Calculated properties

HSE06 gives Ca3PbTe4 (Pmmm, No. 47) a calculated energy gap of 2.14 eV.
HSE06 gives NaSbS2 (R-3m, No. 166) a calculated energy gap of 1.54 eV. As measured, NaSbS2 (monoclinic, C2/c) has a band gap of 1.73 eV (powder, 300 K, UV-Vis diffuse reflectance).
DD-RSH-CAM with spin-orbit coupling predicts that Ge8Se7S (P-1) has a calculated energy gap of 1.35 eV.
DD-RSH-CAM with spin-orbit coupling predicts that LiCaCuGeS4 (Pc, No. 7) has a calculated energy gap of 4.07 eV.
HSEsol gives YTa2O5N (Pc, No. 7) a calculated energy gap of 4.16 eV.
HSE06 predicts that ZnAl2Te4 (I-42m, No. 121) has a calculated energy gap of 2.26 eV.
HSE06 predicts that rhombohedral perovskite KNbO3 has a calculated energy gap of 3.67 eV.
r²SCAN+rVV10 predicts that InAlP2 (P-4m2, No. 115) has a calculated energy gap of 1.72 eV. Experimentally, Al0.5In0.5P (alloy, F-43m) has a smallest direct gap of 2.61 eV (film, 6e+17 carriers per cm³, p-type cladding layer in laser structure, photoreflectance).
HSE06 predicts that CsAg3Hg2SnAs4Te2Se10 (P1) has a calculated energy gap of 1.27 eV.
HSE06 gives TiSi31C32 (P-43m, No. 215) a calculated energy gap of 2.33 eV.
HSE06 gives MnZnAl3Sb3Te2 (R3m, No. 160) a calculated energy gap of 1.59 eV.
HSE06 gives HgZnSe2 (I-42d) a calculated energy gap of 0.94 eV.
HSE06 gives RbPrSe4 (C2) (remark: 4f levels left out) a calculated energy gap of 1.65 eV.
HSE06 gives CdTe2 (Pnnm, No. 58) a calculated energy gap of 0.46 eV. As measured, CdTe2 (Pa-3) has a band gap of 1.08 eV (film, indirect gap).
HSE06 gives Li2BeGeS4 (I-42m, No. 121) a calculated energy gap of 3.01 eV.
r2SCAN predicts that Si3P4 (C2/m, No. 12) has a calculated energy gap of 1.04 eV.
HSE06 predicts that rhombohedral PbZrO3 (R3c, No. 161) has a calculated energy gap of 4.13 eV.
an optimally tuned hybrid with spin-orbit coupling predicts that In4Te7Se3 (Pm, No. 6) has a calculated energy gap of 1.68 eV.
HSE06 predicts that K2TaSbO6 (Fm-3m, No. 225) has a calculated energy gap of 4.50 eV.
r2SCAN gives ScTi6C3 (R-3m) a calculated energy gap of 0.00 eV.
r²SCAN+rVV10 gives BiO(IO3) (Pca2_1, No. 29) a calculated energy gap of 2.77 eV. When it is measured, the optical gap is 3.17 eV (powder, indirect, hydrothermal 72 h, 52 nm crystallites, diffuse reflectance Tauc plot).
HSE06 gives Aurivillius-phase SrBi2Ta2O9 (Cmc2_1, No. 36) a calculated energy gap of 3.78 eV. Experiment gives it a band gap of 3.94 eV (photoconductivity).
HSE06 predicts that rhombohedral SmOF (remark: 4f levels left out) has a calculated energy gap of 6.24 eV.
r2SCAN predicts that BaPbLa2Ga2O8 (P2_1, No. 4) has a calculated energy gap of 4.25 eV.
r²SCAN+rVV10 gives MgInGaTe2Se2 (C2, No. 5) a calculated energy gap of 1.62 eV.
r2SCAN gives K2NaP (R3m, No. 160) a calculated energy gap of 0.90 eV.
HSE06 gives Bi2SiTeO8 (P-1, No. 2) a calculated energy gap of 4.07 eV.
HSE06 with spin-orbit coupling gives TeSe3 (P3_121, No. 152) a calculated energy gap of 1.52 eV.
HSE06 predicts that La3YO6 (R-3, No. 148) has a calculated energy gap of 5.39 eV.
HSE06 gives Sc2CO (Fd-3m, No. 227) a calculated energy gap of 0.58 eV.
r2SCAN predicts that K4NbO4 (P-42_1c, No. 114) has a calculated energy gap of 0.00 eV.
G0W0 with spin-orbit coupling predicts that Zr3GeO8 (I-42m, No. 121) has a calculated energy gap of 6.20 eV.